First-principles data

In the lab, Mg3Al2Si3O12 (Ia-3d) shows a shear modulus of 89.6 GPa (pyrope), a Poisson's ratio of 0.274 (295 K, Voigt-Reuss-Hill average of measured elastic constants), a C11 of 296.2 GPa (garnet, Brillouin scattering) and a C12 of 111 GPa (pyrope, single crystal, 298 K, adiabatic). Mg3Al2Si3O12 in Ia-3d, No. 230 was studied in AM05, where its G (polycrystalline average) equals 86.1 GPa, its effective isotropic Young modulus Y equals 219 GPa, its ν_iso equals 0.273, its elastic constant C11 equals 278 GPa, its elastic constant C12 equals 103 GPa and its elastic constant C13 equals 103 GPa. As measured, NiI2 (R-3m) has a formation enthalpy of -23 kcal/mol, or -0.332 eV/atom (CdCl2 type, 298 K). CdCl2-type NiI2 was studied in r²SCAN, where its ΔH_f equals -0.3 eV atom⁻¹. KYbW2O8 in C2/c, No. 15 was studied in vdW-DF-cx, where its Yb spin magnetic moment m_s equals 0.83 μ_B. In experiments on Cu2CdSiS4 (Pmn21), the band gap is 2.45 eV (orthorhombic). wurtz-stannite Cu2CdSiS4 was studied in HSE, where its theoretical band gap E_g equals 2.3 eV. Within r²SCAN, yttrium iron garnet (Y3Fe5O12) is found to have an atomisation energy per atom of 6.02 eV atom⁻¹. Measurements on CuCl (F-43m) find a bulk modulus of 38.1 GPa (powder, high-pressure neutron diffraction). zinc blende CuCl in F-43m, No. 216 (using the r²SCAN-relaxed structure) was studied in AFQMC, under hydrostatic pressure (remark: in a supercell of 8 atoms, carried to the infinite crystal by the RPA), where its bulk modulus K equals 56 GPa. In experiments on CoS2 (Pa-3), the volume is 14.16 Å³/atom (295 K, diffraction). Within MS2, pyrite CoS2 is found to have an atomic volume of 14 Å³/atom. As measured, Tb3Fe5O12 (Ia-3d) has a = 12.436 Å (garnet, 298 K). terbium iron garnet (Tb3Fe5O12) was studied in r2SCAN0, where its lattice parameter along the a axis equals 12.350 Å. In experiments on TiPd (Pmma), a = 4.55 Å (powder, X-ray diffraction, on the paper's own axes). B19 TiPd in Pmma, No. 51 was studied in rVV10, where its lattice parameter along the a axis equals 4.620 Å, its cell length b equals 2.818 Å and its unit-cell edge length c equals 4.912 Å. When LaNi5 (P6/mmm) is measured, the bulk modulus is 126.8 GPa (single crystal). Within BEEF-vdW, CaCu5-type LaNi5 is found to have a bulk modulus K of 125 GPa. When V3Si (Pm-3n) is measured, the formation enthalpy is -163.3 kJ/mol, or -0.4231 eV/atom (powder, 298.15 K, fluorine bomb combustion calorimetry). cubic V3Si was studied in HSE, where its ΔH_f equals -0.5 eV atom⁻¹. KBiSe2 in R-3m was studied in BEEF-vdW, where its ΔH_f equals -0.8 eV atom⁻¹. Within an optimally tuned hybrid with spin-orbit coupling, Cs2In2(Te4O10)(TeO3)2 in P-1, No. 2 (using the r²SCAN-relaxed structure) is found to have a theoretical band gap E_g of 5.2 eV. In the lab, Be (P63/mmc) shows a bulk modulus of 120.4 GPa (300 K). Within PBEsol, Reuss's bound at 300 K, on the crystal relaxed again in that, Be in P63/mmc is found to have a bulk modulus K of 117 GPa. Within GGA-PBE, HgSb4S8 in C2/c, No. 15 is found to have a theoretical minimum direct band gap of 1.36 eV. As measured, Tl2O3 (Ia-3) has a = 10.59 Å (D5_3 (bixbyite type), diffraction). bixbyite-type Tl2O3 was studied in B3LYP, where its lattice parameter along the a axis equals 10.685 Å. In experiments on KF (Fm-3m), the bulk modulus is 30.22 GPa (rocksalt, 298 K, isothermal, from compiled elastic constants). Within r²SCAN, KF in Fm-3m, No. 225 is found to have a bulk modulus K of 35 GPa. Within DFT-LDA, LaNiC2 in Amm2, No. 38 is found to have a ΔH_f of -0.3 eV atom⁻¹. Be3Al2Si6O18 in P6/mcc, No. 192 was studied in HSE, where its high-frequency dielectric constant equals 2.39. LaNi12B6 in Cmc21 was studied in B3LYP, where its Debye temp. equals 502 K. When CaO (Fm-3m) is measured, the highest zone-centre phonon is 311 cm⁻¹. B1 CaO was studied in LAK (remark: without LO-TO splitting), where its ω_max(Γ) equals 284 cm^-1. In experiments on Ba3Gd2P4S16 (Pbcn), a = 19.127, b = 10.28, c = 12.648 Å (293 K, diffraction, on the paper's own axes). Ba3Gd2P4S16 in Pbcn, No. 60 was studied in B3LYP, where its lattice parameter along the a axis equals 19.810 Å, its cell length b equals 10.587 Å and its unit-cell edge length c equals 13.122 Å. Measurements on Nb2CAs (P63/mmc) find a = 3.322, c = 11.911 Å (293 K, powder XRD). Within vdW-DF-cx, Nb2CAs MAX phase is found to have a lattice parameter along the a axis of 3.311 Å and a unit-cell edge length c of 11.902 Å. Experiment gives CdS (P63mc) a zone-centre TO phonon of 235 cm⁻¹ (wurtzite, single crystal, E1). Within B3LYP, wurtzite CdS in P63mc (remark: the highest polar mode's) is found to have a frequency of the q = 0 transverse optical mode of 217 cm^-1.